r2SCAN run on Na2PtH4 (P4/mmm) finished: volume = 12.5 Å³ per atom [lab value: Na2PtH4 (I4/mmm): volume 13.49 Å³/atom (diffraction)]
HSE06 run on KBaGaTe5 (I4/mcm) finished: computed least direct gap = 1.08 eV
r2SCANh run on Pb2ZnWO6 (Pnma) finished: computed band gap = 3.53 eV
PBE run on TiIrP (F-43m) finished: net moment = 0.00 μB per atom
r2SCAN+D4 run on Hg6S3F2 (Fmm2) finished: volume = 23.0 Å³ per atom
r2SCAN run on ordered Cs0.5Rb0.5NbO3 (P-1) finished: bulk modulus = 32 GPa
HSE06 run on Ba4Sr2Ta2O11 (P1) finished: volume = 16.7 Å³ per atom
PBE run on dimagnesium silicide (Mg2Si) (Fm-3m) finished: energy of formation = -0.16 eV per atom [lab value: formation enthalpy -67 kJ/mol]
r2SCAN run on tetragonal pentamolybdenum trisilicide (I4/mcm) finished: energy of formation = -0.40 eV per atom [lab value: formation enthalpy -74 kcal/mol (298 K)]
r2SCAN+U+V run on Cu2MnTe2 (C2/m), element: Mn finished: mean U by linear response in r2SCAN = 4.23 eV, mean V to the ligands by linear response in r2SCAN = 0.01 eV
r2SCAN run on RuSi4P4 (P1) finished: density = 3.70 g/cm³, energy above competing phases = -76 meV/atom, cohesive energy = 4.69 eV/atom
r2SCAN run on RhBi3 (Pnma) finished: density = 10.92 g/cm³, energy above competing phases = 54 meV/atom, cohesive energy = 3.19 eV/atom, states at Fermi level = 0.53 per eV per atom [lab value: density 11.34 g/cm³ (powder, 293 K, annealed at 250 C, immersion in CCl4)]